formula & space group & case & measured & theory & remark & result \\
\hline
Zn4S3Se & #6 & - & - & MS2 & - & calculated widest DOS gap near the Fermi level EF 2.186 eV; calculated HOMO-LUMO gap 2.186 eV \\
trigonal Te & P3121 & - & volume 33.77 Å³/atom (diffraction) & PET-MAD-S 1.6 (machine-learned potential) & doubtful: it relaxed to a cell whose proportions differ from the given one's by over 8% & cell volume per atom 36.5 Å³/atom \\
B2AsSb & R3m & (11-20) surface, 3.5 Å film & - & DFT (LDA) & - & ionization potential 5.34 eV \\
(110)-oriented InN surface & #216 & 14.1 Å thick film & - & PBE+D3 & - & ionization potential 5.18 eV \\
MgZn2O3 & #12 & neutral Va_Zn (site 2 of 2), supercell of 24 atoms & MgZn2O3 (alloy, P63mc): band gap 3.99 eV (film, optical transmission) & DFT-HSE06 & - & calculated widest DOS gap near the Fermi level EF 3.016 eV; calculated HOMO-LUMO gap 0.000 eV; net magnetic moment of the simulation cell (spin only) 2 μB; maximum spin magnetic moment on a single atom 0.240 μB \\
Ba4Zn3CdO4Se4 & Pm & - & - & MACE-MPA-0 (machine-learned potential) & doubtful: the cell and its end members may not have kept one structure & enthalpy of mixing ΔH_mix from the Pm end members BaZnOSe and BaCdOSe 2.967 meV atom⁻¹ \\
SnSiS2Se2 & #5 & - & - & DFT-r2SCAN & doubtful: it includes the strain energy of another functional's geometry & ΔEf -0.53 eV/atom \\
(001)-oriented MgHg2 surface & #12 & 20.3 Å thick film & - & DFT-PBEsol & doubtful: the cells may differ in a second way, such as a distortion that only some of them made, so their differences needn't come from the stated change & WF 4.08 eV \\